DFT results

Experimentally, C6H6BrN (P21/m) has a = 6.189, b = 6.614, c = 7.835 Å (single crystal, 120 K, single-crystal X-ray diffraction, on the paper's own axes). r2SCAN+D3(BJ) gives C6H6BrN in P21/m, No. 11 a lattice constant a of 6.091 Å, a lattice constant c of 7.823 Å, a density of 1.859 g/cm³, a mean distance to the nearest neighbour of 1.200 Å, a β of the conventional cell of 93.01 ° and a shortest distance from N to its first shell of neighbours of 1.308 Å.
MACE-MPA-0 (machine-learned potential) predicts that W2B in I4/mcm (-1.5% uniaxial strain along [001]) has an energy relative to the unstrained cell of 2.979 meV/atom and a uniaxial stress, positive in tension of -5.233 GPa.
hybrid DFT (HSE06) gives CaPbMo2O8 in I-4, No. 82 a volume of 14.2 Å³ per atom.
PET-OMat-S (machine-learned potential) gives Ba2IrCuAl4 in Amm2 (-2.4% biaxial strain in the (100) plane) a volume of 23.4 Å³ per atom.
HSE06+D3(BJ) gives C6H8N2O2Te in P21/c a calculated smallest direct gap of 2.693 eV and a hole mass (harmonic mean over directions) of 5.079 m_e.
WC predicts that NaScSn2O6 in R3 has a mean electron effective mass of 0.39 electron masses.
DFT (PBEsol) predicts that Zr3TaAu8 in Immm, No. 71 has a density of states within about 0.4 eV of the Fermi level of 0.430 states/eV per atom.
DFT (r2SCAN) gives BaCe4Y4 in I4/mmm a density of states within about 0.2 eV of the Fermi level of 2.109 states/eV per atom, a shear modulus (Hill average) of 18.86 GPa, a Young's modulus (Hill average) of 46.76 GPa, an elastic constant C11 of 65.54 GPa, an elastic constant C12 of 1.53 GPa and an elastic constant C13 of 23.01 GPa.
hybrid DFT (HSE06) predicts that ordered WSe0.75Te1.25 in Cm, No. 8 has a calculated smallest direct gap of 1.329 eV.
DFT (r2SCAN) gives Nb4Mo3Ir2 in P-3m1, No. 164 a volume of 16.3 Å³ per atom.
PET-OMat-S (machine-learned potential) predicts that W8Pt in I4/mmm, No. 139 has a volume of 16.2 Å³ per atom.
vdW-DF2 gives LaNiSn in P-62m, No. 189 a volume of 24.6 Å³ per atom.
DFT (PBEsol) gives CdMnTe2 in Cm (-2% biaxial strain in the (001) plane) a net magnetic moment of 0.00 μB per atom.
DFT (PBEsol) predicts that a nanosheet of H2CoO2 (120° magnetic order) has a height between the outermost atoms of 4.089 Å.
DFT (r2SCAN) gives ordered Hf0.5Ti0.5Br3 in Fm-3m, No. 225 (remark: not the ground state) a density of states within about 0.2 eV of the Fermi level of 0.649 states/eV per atom, a spin polarisation near the Fermi level of 100 %, a shear modulus (Hill average) of 20.19 GPa, a Young's modulus (Hill average) of 50.60 GPa, an elastic constant C11 of 84.78 GPa and an elastic constant C12 of 8.86 GPa.
DFT (r2SCAN) gives Fr4MgP2 in R-3m, No. 166 a mean electron effective mass of 0.21 electron masses.
BEEF-vdW predicts that CsZnP in P-6m2, No. 187 has an elastic Debye temperature of 241.5 K.
DFT (r2SCAN) predicts that Hf3IrAu2Al3 in P-62m, No. 189 (under 8 GPa pressure) has a change in volume of -4.322 %.
r2SCAN+rVV10 predicts that AlBN2 in Pmm2, No. 25 (under 4 GPa pressure) (remark: doubtful) has a mean electron effective mass of 0.64 electron masses.
N12 predicts that Pb2SnZn2Se5 in I4mm, No. 107 has a formation energy of -0.31 eV per atom.
vdW-DF2 predicts that IrSi4O10 in P4/ncc, No. 130 has a net magnetic moment of 0.20 μB per atom.
DFT (LDA) gives NbWRu2Ni4Si10 in C2, No. 5 (under 4.5 GPa pressure) a density of states within about 0.4 eV of the Fermi level of 0.288 states/eV per atom.
PET-MAD-S 1.6 (machine-learned potential) predicts that Ba4RhAg3 in R-3m, No. 166 has a shear modulus (Hill average) of 10.77 GPa, a Young's modulus (Hill average) of 29.17 GPa, an elastic constant C11 of 42.76 GPa, an elastic constant C12 of 27.69 GPa, an elastic constant C13 of 26.43 GPa and an elastic constant C33 of 53.98 GPa.
DFT (r2SCAN) gives Sr6CTeCl6 in P4/mmm, No. 123 a reflectance at 589 nm of 12.44 %, a refractive index at 589 nm of 1.970, an extinction coefficient at 589 nm of 0.422, a refractive index at 193 nm of 1.977 and an extinction coefficient at 193 nm of 0.672.
GFN1-xTB (tight binding) predicts that TiVNb16 in C2/m, No. 12 has a volume of 18.1 Å³ per atom.
MEAM (force field) predicts that Fe3CoNi8 in Cmmm, No. 65 has a volume of 11.2 Å³ per atom.
PET-OMat-S (machine-learned potential) gives Sc4AgNi2Mg in R-3m a shear modulus (Hill average) of 19.61 GPa, a Young's modulus (Hill average) of 54.28 GPa, an elastic constant C11 of 112.1 GPa, an elastic constant C12 of 66.41 GPa, an elastic constant C13 of 62.28 GPa and an elastic constant C33 of 98.71 GPa.
hybrid DFT (HSE06) predicts that ordered ReSi0.5Ge0.5 in P21, No. 4 has a volume of 14.0 Å³ per atom.
DFT (LDA) gives BaSrCo4P8 in P4/mmm, No. 123 (+1% isotropic strain within the (001) plane) a density of states within about 0.4 eV of the Fermi level of 0.551 states/eV per atom and a mean in-plane stress, positive in tension of 2.351 GPa.
DFT (r2SCAN) gives Lu6TaO12 in R-3, No. 148 (-1% isotropic strain within the (0001) plane) a density of states within about 0.4 eV of the Fermi level of 0.453 states/eV per atom, an energy relative to the unstrained cell of 3.184 meV/atom and a mean in-plane stress, positive in tension of -3.580 GPa.
DFT (PBEsol) predicts that Ba2ScBiO6 in R-3, No. 148 has a formation energy of -2.56 eV per atom.
HSE06@PBE gives Ge6SSe2Te3 in C2/m, No. 12 (under 1 GPa pressure) a calculated smallest direct gap of 0.489 eV.